Calculated properties

Q: What does HSE06 give for the NbSiSb (101) surface in P4/nmm (film thickness 6.6 Å) (remark: doubtful: it includes the strain energy of another functional's geometry)?
A: The γ_surf is 1.84 J m⁻².

Task: estimate the rev-vdW-DF2 result for Np₄O₄I₃Br in I4mm.
Answer: largest on-site spin moment 3.903 μB

Task: estimate the PBEsol result for the Cu₂SiS₃ (110) surface in Cmc2₁ (film thickness 10.9 Å).
Answer: ionization potential (IP) 5.38 eV

Task: estimate the r2SCAN result for neutral Ti on the Hf site (TiHf) (next to 6 C) in Hf₃Ti₂C₂N₃ in R3̄m (supercell of 40 atoms).
Answer: average DOS within approximately ±0.4 eV of the Fermi level 0.292 states/eV per atom

Task: estimate the HSE06 result for α-Cu3V2O8 in P-1.
Answer: magnetization M 0.23 Bohr magnetons per atom

Task: estimate the HSE06 result for SrAc2S2H4 in I4/mmm.
Answer: calculated largest energy gap near the Fermi level 2.243 eV and calculated energy gap between occupied and unoccupied states 2.243 eV

Q: What does BLYP give for YScC3N6 in Cm?
A: The electron band mass is 0.96 m₀.

Q: What does r2SCAN give for a neutral Sb vacancy defect (VSb) in BaZnBiSb in C2/m (32-atom cell, chemical potentials of the pure elements)?
A: The energy of formation is 2.24 eV.

Task: estimate the r2SCAN result for the (100) surface of BaSr2O3 in Immm (9.2 Å film).
Answer: γ_surf 1.17 J m⁻²

Task: estimate the LDA result for In₂Ga₂S₃Se₃ in C2.
Answer: calculated energy gap between occupied and unoccupied states 0.000 eV

Task: estimate the HSE06 result for IrRhZnSi in F4̄3m.
Answer: calculated VBM–CBM gap 0.00 eV

Q: What does HSE06 give for a neutral Ge vacancy defect (VGe) (site 2 of 2) in GeSiC₃ in Cm (50-atom cell, chemical potentials of the pure elements) (remark: doubtful: it includes the strain energy of another functional's geometry)?
A: The energy of formation is 0.45 eV.

Q: What does LDA give for the (110) surface of Zr2Co3Si4 in Cmce (9.6 Å film)?
A: The average DOS within approximately ±0.2 eV of the Fermi level is 0.737 states/eV per atom.

Task: estimate the r2SCAN result for SrPb4S5 in Immm.
Answer: mean atomic volume 26.9 A^3/atom

Task: estimate the PET-OMAD-S (machine-learned potential) result for the barium triselenide (001) surface in Cmcm (film thickness 8.8 Å).
Answer: γ_surf 0.22 J m⁻²

Q: What does rVV10 give for CuSO4 in P21/m (remark: not the ground state)?
A: The mean atomic volume is 12.8 A^3/atom.
Experiment gives CuSO4 (Pnma) a volume of 11.36 Å³/atom (diffraction).